Simulation summary

crystal	symmetry	case	theory	remark	result	experiment
hexagonal SnAuY (10-10) surface	P63mc	film thickness 8.2 Å	PBE	-	mean distance to the nearest neighbour 2.879 Å; distance between the film's outermost nuclei 7.039 Å; shortest distance between two atoms 2.810 Å	-
CsI	-	(110) slab, t ≈ 11 Å, outermost Cs atoms replaced with K	AM05	-	ionization energy 5.04 eV	-
Ag3In2BiO6	C2/m	-	r2SCAN+rVV10	-	formation energy -1.12 eV/atom	-
hexagonal GeO2 (0001) surface	-	film thickness 7.7 Å	PBE+D3(BJ)	-	ionization energy 8.22 eV	-
monoclinic MoW2Nb2S10	Cm	2D sheet, 1 monolayer	r2SCAN+D3(BJ)	-	work function 5.99 eV	-
orthorhombic GeSiO4	C2221	-	PBE	doubtful: it includes the strain energy of another functional's geometry	formation energy -2.09 eV/atom	-
trigonal Ag3ClBr2	P-3m1	-	PBE+D4	-	theoretical widest gap near the Fermi level 0.728 eV; theoretical gap between filled and empty levels 0.728 eV	-
orthorhombic WNbSi4	Cmmm	neutral vacancy on the Si sublattice (next to 3 Nb, 5 Si and 2 W), periodic cell with 36 atoms	optB88-vdW	-	density of states within about 0.4 eV of the Fermi level 0.362 states/eV per atom	-
wurtzite HgTe	P63mc	(10-10) surface, 8.0 Å film	PBEsol	-	theoretical band gap 0.70 eV	bulk HgTe (F-43m): band gap = 0 eV (a semimetal, at an unstated temperature)
LaGe2TaO8	I-4m2	-	PBE	-	elastic constant C44 49.59 GPa; highest zone-centre vibration of the computed cell 836.5 cm⁻¹; Poisson's ratio (Hill average) 0.330; longitudinal speed of sound in a polycrystal 6.224 km/s; transverse speed of sound in a polycrystal 3.133 km/s; elastic Debye temperature 444.3 K	-
cubic TiSr2GeO6	Fm-3m	P dopant on an O site, 1/24 substitution	HSE03	-	theoretical widest gap near the Fermi level 2.026 eV; theoretical gap between filled and empty levels 0.000 eV; net spin moment of the cell 1 μB; largest spin moment on one atom 0.290 μB	-
SiS2	P21/c	sheet, 2 layers	r2SCAN+rVV10	-	cleavage energy 0.23 J/m2	-
MoPI	P63mc	-	LDA	-	bulk modulus 74 GPa	-
monoclinic MoWGeSi3	Cm	-	PET-MAD-S 1.6 (machine-learned potential)	-	shear modulus (Hill average) 163.8 GPa; Young's modulus (Hill average) 380.4 GPa; Poisson's ratio (Hill average) 0.161	-
2H-SnS2	P-3m1	2D sheet, 3 monolayers	PBE+D3	-	electron affinity 5.58 eV	SnS2 (P-3m1): electron affinity = 4.2 eV
YPtBi	F-43m	(110) surface, 9.5 Å film	PBEsol	doubtful: the k-points may have missed a band edge, or a crossing of bands	electron affinity 3.63 eV	-